With HSE06+D3(BJ), we obtain for a sheet of SnPbI6 a computed lowest direct band-gap energy E_dir of 1.738 eV.

Calculations on RuSe2 (Pnnm) with GGA-PBEsol yield a computed lowest direct band-gap energy E_dir of 1.099 eV.

Calculations on Ge3Hf3N8 (P-6, No. 174) (biaxially strained by -2% in the (0001) plane) with TPSS yield a computed lowest direct band-gap energy E_dir of 1.630 eV.

Calculations on ZrSi3O8 (C2/m, No. 12) with HSE06@PBE yield a computed lowest direct band-gap energy E_dir of 5.199 eV.

Calculations on HfGeO4 (P-4m2, No. 115) with B3LYP yield a computed lowest direct band-gap energy E_dir of 2.659 eV.

Calculations on NbKO2S (P4mm, No. 99) (+4.5% (001) biaxial strain, out-of-plane dimension fixed) with GW (G₀W₀@PBE) yield a computed lowest direct band-gap energy E_dir of 3.259 eV.

With GGA-PBE, we obtain for CdPbCs2Cl6 (P4/mmm, No. 123) a computed lowest direct band-gap energy E_dir of 2.380 eV.

Calculations on CsBaBr3 (Pnma) (on the lattice of CsPbBr3) with HSE06@PBE yield a computed lowest direct band-gap energy E_dir of 5.470 eV.

In experiments on Al2GaN3 (alloy, P63mc), the band gap is 4.87 eV (film, optical transmittance and reflectance). With PBE0@PBE, we obtain for Al2GaN3 (P3m1, No. 156) (+3% (0001) biaxial strain, out-of-plane dimension fixed) a computed lowest direct band-gap energy E_dir of 4.362 eV.

In the lab, unstrained Zn2GeO4 (R-3) shows a band gap of 4.68 eV. Calculations on Zn2GeO4 (I-42d, No. 122) (in the unit cell of Zn2SiO4) with GGA-PBEsol yield a computed lowest direct band-gap energy E_dir of 2.084 eV.

Experimentally, TiBaO3 (P4mm) has a smallest direct gap of 3.05 eV (298 K, optical absorption). With GW (G₀W₀@PBE), we obtain for TiBaO3 (Amm2, No. 38) a computed lowest direct band-gap energy E_dir of 4.586 eV.

With r²SCAN, we obtain for Sc2GeSiO7 (Cm, No. 8) a computed lowest direct band-gap energy E_dir of 5.070 eV.